At the GGA-PBEsol level, BiSr₈Sb₂AsBr₄ (space group Pm, #6) shows a cell volume per atom of 35 A^3/atom.

At the PET-OMat-S (machine-learned potential) level, the (010) AlYN₂ surface (space group Pna2₁, #33) (14.0 Å film) shows a surface energy γ of 1.4 J/m2.

At the r²SCAN level, a neutral missing W atom (V_W) (site 1 of 2) in MoTiW₂Te₈ (space group Pmm2, #25) (24-atom cell, from the pure elements) (remark: doubtful: it includes the strain energy of another functional's geometry) shows a defect formation energy of 2.6 eV.

At the HISS level, copper monoxide (space group P4₂/mmc, #131) shows a density of states N(E) averaged over approximately E_F ± 0.4 eV of 0.404 states/eV per atom.

At the r²SCAN level, a substitutional Ta impurity at the Th site (Ta_Th) in ThLi₂Rb₂O₄ (space group C2/m, #12) (16.7% Ta) shows an a-axis length of 12.67 Å, a b-axis lattice constant of 3.571 Å, a unit-cell edge length c of 6.725 Å, a mean dopant–neighbour distance over the 6 closest atoms of 2.081 Å and a relative variation of the volume per atom of -2.376 %.

At the r²SCAN level, neutral Y on the Cu site (Y_Cu) (12-fold site) in Al₂Cu₃Y (space group Cmmm, #65) (36-atom cell) shows a mean outward relaxation of the nearest neighbours around the defect of 0.109 Å and a max. displacement of host atoms of 0.202 Å.

According to HSE, the (100) Fe₄ScAs₂ surface (space group P4₂/mnm, #136) (10.4 Å film) has a density of states N(E) averaged over approximately E_F ± 0.2 eV of 0.284 states/eV per atom, a spin polarization ratio near the Fermi energy of -36.76 % and a largest on-site spin moment of 3.009 μB.

At the r²SCAN level, a substitutional Ag impurity at the Sr site (Ag_Sr) in CuSrAs (space group I4₁md, #109) (1 in 10) shows an a-axis length of 4.263 Å, a unit-cell edge length c of 14.53 Å, a mean dopant–neighbour distance over the 12 closest atoms of 3.263 Å and a relative variation of the volume per atom of -1.408 %.

At the N12-SX level, the (100) ordered Mg₀.₂Cd₀.₈S surface (space group I4̄m2, #119) (8.2 Å film) shows an E_vac − E_VBM of 6.5 eV.

At the GGA-PBEsol level, a neutral missing Rb atom (V_Rb) in ScRbF₂Cl₂ (space group P4/mmm, #123) (24-atom cell, from the pure elements) shows a defect formation energy of 5.4 eV.

At the TM level, In₅Rh₄Ir (space group P4/mmm, #123) (remark: doubtful: it includes the strain energy of another functional's geometry) shows a formation energy of -0.4 eV per atom.

According to GGA-PBEsol, PdCsBr₃ (space group C2/c, #15) has a formation energy of -1.1 eV per atom.

At the HSE level, the (100) MoTi₄ surface (space group I4/m, #87) (7.2 Å film) shows a calculated band gap E_g of 0.0 eV.

At the r²SCAN level, CaZrNbVO8 (space group I-4m2) shows a direction-averaged hole mass m_h (harmonic mean) of 6.522 m0, a Voigt–Reuss–Hill shear modulus of 49.26 GPa, a VRH-averaged elastic modulus E of 133.0 GPa, a C11 of 253.6 GPa, a C12 of 75.92 GPa and a C13 of 95.19 GPa.

According to GFN1-xTB (tight binding), Mg substituting for Si (6-fold site) in gamma-Si3N4 (space group Fd-3m) (4.17% Mg) has a calculated largest gap near E_F of 4.286 eV and a calculated E_LUMO − E_HOMO of 0.000 eV. When undoped Si3N4 (cubic spinel, Fd-3m) is measured, the band gap is 4.8 eV (powder, soft X-ray absorption and emission spectroscopy).

According to DFT-LDA, Sb substituting for Se (site 1 of 3) in In4Se3S (space group Imm2) (1 in 12) (remark: doubtful: it includes the strain energy of another functional's geometry) has a substitution energy of 1.9 eV.

At the DFT-LDA level, Sc₈As₄S₃ (space group C2/m, #12) (remark: doubtful: it includes the strain energy of another functional's geometry) shows a formation energy of -1.6 eV per atom.

According to GGA-PBEsol, a substitutional Se impurity at the P site (Se_P) (next to 6 Ti) in ordered Hf₀.₂₅Ti₀.₇₅As₀.₅P₀.₅ (space group P3m1, #156) (1 in 8) has a density of states N(E) averaged over approximately E_F ± 0.4 eV of 0.363 states/eV per atom.

At the r²SCAN level, a neutral missing Fe atom (V_Fe) (site 1 of 2) in Ga₆Fe₆Y (space group Immm, #71) (26-atom cell) shows a density of states N(E) averaged over approximately E_F ± 0.4 eV of 0.540 states/eV per atom, a spin polarization ratio near the Fermi energy of -16.57 %, a M_tot per cell of 25.04 μB and a largest on-site spin moment of 2.598 μB.

At the MACE-MPA-0 (machine-learned potential) level, MgAuAg3 (space group Cmcm) shows a formation energy of -0.2 eV per atom.

At the N12 level, a neutral Zn self-interstitial (Znᵢ) in Zn₃STe₂ (space group C222, #21) (24-atom cell, from the pure elements) (remark: doubtful: it includes the strain energy of another functional's geometry) shows a defect formation energy of 1.5 eV.

According to SG4, Sn₄P₅N₃ (space group R3, #146) has a density of states N(E) averaged over approximately E_F ± 0.4 eV of 0.250 states/eV per atom.

According to SevenNet-0+D3(BJ) (machine-learned potential), Al₂InB₂As₅ (space group Cm, #8) has a Debye temperature from elastic constants of 299.7 K.

According to r²SCAN, a substitutional Se impurity at the Ni site (Se_Ni) (site 2 of 3) in Ni₅Ba₆O₁₅ (space group R32, #155) (1 in 5) has an a-axis length of 9.990 Å, a unit-cell edge length c of 12.96 Å, a mean dopant–neighbour distance over the 6 closest atoms of 1.824 Å and a relative variation of the volume per atom of 3.073 %.

At the GGA-PBEsol level, Al₂FeSc (space group P4/mmm, #123) (remark: doubtful: it relaxed to a cell whose proportions differ from the given one's by over 8%) shows a longitudinal wave speed c_L in a polycrystal of 7.158 km s⁻¹, a polycrystalline transverse sound velocity of 4.230 km s⁻¹ and a Debye temperature from elastic constants of 566.6 K.

According to r²SCAN, indium(II) sulfide (space group Pnnm, #58) has an a-axis length of 4.707 Å, a b-axis lattice constant of 10.66 Å and a unit-cell edge length c of 3.963 Å. Experimentally, it has a = 4.451, b = 10.65, c = 3.946 Å (orthorhombic, single crystal, 275 K, single-crystal X-ray diffraction, on the paper's own axes).

According to vdW-DF3-opt2, Al₃Pd₂Y (space group P6/mmm, #191) has a density of states N(E) averaged over approximately E_F ± 0.4 eV of 0.423 states/eV per atom.

According to HSE, the (100) CuHfSi₂ surface (space group P4/nmm, #129) (5.5 Å film) has a calculated band gap E_g of 0.0 eV.

At the optB88-vdW level, Ti substituting for V in NiV2S4 (space group P-1) (1 in 10) (remark: doubtful: it includes the strain energy of another functional's geometry) shows a substitution energy of -1.0 eV.

According to r²SCAN, the (100) surface of La4Cu2O (space group I4/mmm) (4.9 Å film) has an electron work function of 2.5 eV.

According to DFT-LDA, Cu₅NiIr (space group Cm, #8) (remark: doubtful: it includes the strain energy of another functional's geometry) has a formation energy of 0.1 eV per atom.

At the r2SCAN+SOC level, the (001) Ru₆Ti₅Sb surface (space group Immm, #71) (19.6 Å film) shows a density of states N(E) averaged over approximately E_F ± 0.2 eV of 0.493 states/eV per atom.